- SnTi2GeO8 in Immm, #71: rigid-ion Morse (force field) B0 232 GPa
- Al3NiPtTi in Amm2, #38: EAM (force field) (remark: doubtful: it relaxed to a cell whose proportions differ from the given one's by over 8%) B0 131 GPa
- TaPO5 in P4/nmm: MACE-MPA-0 (machine-learned potential) B0 121 GPa
- MgSb2O6 in P42/mnm: DFT-PBEsol B0 173 GPa
- AlIn5N4AsP in Cm, #8: PET-MAD-S 1.6 (machine-learned potential) B0 105 GPa
- Pd2GeSi in Pmc21: PET-OMat-S (machine-learned potential) B0 133 GPa
- cubic double perovskite barium magnesium tungstate: DFT-PBE B0 122 GPa [measured: bulk modulus = 137 GPa (powder, high-pressure equation of state)]
- CuCo4 in Immm, #71: PET-OMat-S (machine-learned potential) B0 178 GPa
- ZrHf3La4O14 in R-3m, #166: DFT-PBE B0 160 GPa
- Al5GaPAs5 in Pm, #6: PET-OMat-S (machine-learned potential) B0 68 GPa
- YScTa2O8 in P2: SevenNet-0 (machine-learned potential) B0 144 GPa
- Ga3In3Se5Te in Cm, #8: MACE-MPA-0+D3(BJ) (machine-learned potential) B0 30 GPa